TaW₃S₆Te₂ [P3m1] by DFT (PBE) (remark: doubtful) → density of states within about 0.4 eV of the Fermi level 0.239 states/eV per atom
ferroelectric LiNbO₃ by DFT (PBE) → highest zone-centre vibration of the computed cell 858.6 cm⁻¹
GeSi₂N₄ [Pm] by PBE+D3(BJ) → theoretical widest gap near the Fermi level 3.672 eV, theoretical gap between filled and empty levels 3.672 eV
TaTi₃Si₄ [Pmmm], neutral vacant Ti site (VTi) (site 3 of 3), 32-atom host supercell by DFT (PBEsol) → mean outward shift of the defect site's first shell of neighbours -0.070 Å, largest shift of a host atom 0.110 Å
(110)-oriented TiTaGe₂Si₂ surface [F222], 6.3 Å slab by DFT (r2SCAN) (remark: doubtful: it includes the strain energy of another functional's geometry) → surface energy 1.7 J/m²
Nb3Sb [P42/mmc], under -2.4% of biaxial strain in the (001) plane by DFT (PBEsol) → density of states within about 0.4 eV of the Fermi level 0.537 states/eV per atom
BiSbSeTe2 [R3m], sheet, 2 layers by PBE0@PBE (remark: doubtful) → ionization potential 5.0 eV
HfSiC₂ [P3m1] by DFT (PBE) → lattice constant a 3.314 Å, lattice constant c 16.70 Å
ZrPtS₄ [Imma] by DFT (PBE) → volume 22 Å³ per atom
half-Heusler MgNiBi [F-43m], (110) surface, 11.1 Å film by PET-OMat-S (machine-learned potential) → surface energy 0.8 J/m²
InAlN₂ [R3m], neutral vacant N site (VN) (next to 1 Al), 28-atom host supercell by DFT (PBE) → mean outward shift of the defect site's first shell of neighbours 0.240 Å, largest shift of a host atom 0.240 Å
(100)-oriented ferroelectric orthorhombic ZrO₂ surface, 7.9 Å slab by PW91 (remark: doubtful: it includes the strain energy of another functional's geometry) → surface energy 1.1 J/m² [measured: ZrO2 (monoclinic, P21/c): mean surface energy 3.4 J/m² (surface enthalpy, anhydrous surface, averaged over facets, calorimetry on nanoparticles)]
Pb₂SO, nanosheet by DFT (PBEsol) → hole mass (harmonic mean over directions) 0.445 m_e
(11-20)-oriented SnGeSb₂ surface [R3m], 9.7 Å slab by DFT (PBEsol) → surface energy 0.4 J/m²
(0001)-oriented omega-phase Ti surface, 7.5 Å slab by DFT (PBE) → density of states within about 0.2 eV of the Fermi level 1.624 states/eV per atom
(100)-oriented MoRuAl₄ surface [Cmmm], 6.8 Å slab by vdW-DF-cx → density of states within about 0.2 eV of the Fermi level 0.752 states/eV per atom
In5P3Bi2 [I-4m2], (100) surface, 8.8 Å film by DFT (PBEsol) → surface energy 0.4 J/m²
Pb₂SeS [P4/mmm] by DFT (PBE) → bulk modulus 49 GPa
rutile HfO2 [P42/mnm] by PBE+U+D3(BJ) → volume 13 Å³ per atom [measured: HfO2 (P21/c): volume 11.53 Å³/atom (diffraction)]
Sc3AlGa2N6 [C2/m] by DFT (PBE) → bulk modulus 207 GPa
CuPt-ordered InGaAs2 [R3m], (11-20) surface, 8.4 Å film by DFT (PBEsol) (remark: doubtful: it includes the strain energy of another functional's geometry) → surface energy 0.6 J/m²
HfZrTi₂N₄ [I-4m2], vanadium-for-Ti substitution (site 2 of 2), substitution level 1/8 by WC → density of states within about 0.4 eV of the Fermi level 0.415 states/eV per atom, spin polarisation near the Fermi level 3.82 %, net spin moment of the cell 1.487 μB, largest spin moment on one atom 1.482 μB
SnGeSe₂ [Pmc2₁], nanosheet, 2 monolayers by HSE06@PBE (remark: doubtful) → electron affinity 3.8 eV
RbAu [Pm-3m], Hg-for-Au substitution (HgAu), substitution level 1/16 by DFT (r2SCAN) → lattice constant a 4.108 Å, mean distance from the doped site to its 8 nearest neighbours 3.688 Å, change in volume per atom 0.702 %
ZrNCl, I-for-Cl substitution (ICl) in a sheet, substitution level 1/8 by HSE06@PBE → theoretical widest gap near the Fermi level 3.063 eV, theoretical gap between filled and empty levels 3.063 eV
Ga₅AlP₃As₃ [Pmm2], neutral vacant As site (VAs) (site 3 of 3), 24-atom supercell, elemental reference states by PBE+D3(BJ) (remark: doubtful: it includes the strain energy of another functional's geometry) → formation energy 2.8 eV
Ga₂AlAs₃ [Imm2] by DFT (PBEsol) → volume 23 Å³ per atom
LiRuGa₂ [Fm-3m] by DFT (r2SCAN) → theoretical band gap 0.0 eV
(110)-oriented Heusler Co₂MnGa surface [Fm-3m], 4.0 Å slab by DFT (PBE) → density of states within about 0.2 eV of the Fermi level 1.337 states/eV per atom, spin polarisation near the Fermi level -57.32 %, largest spin moment on one atom 3.552 μB
In2Ga2AlP4As [Cm] by DFT (PBEsol) → volume 23 Å³ per atom
(111)-oriented L12 PdCu₃ surface, 6.3 Å slab by DFT (PBE) (remark: doubtful) → density of states within about 0.2 eV of the Fermi level 0.280 states/eV per atom
CaCu5-type LaNi₅ by DFT (PBEsol) → lattice constant a 4.913 Å, lattice constant c 3.921 Å [measured: a = 5.017, c = 3.987 Å (quoted from Buschow and van Mal)]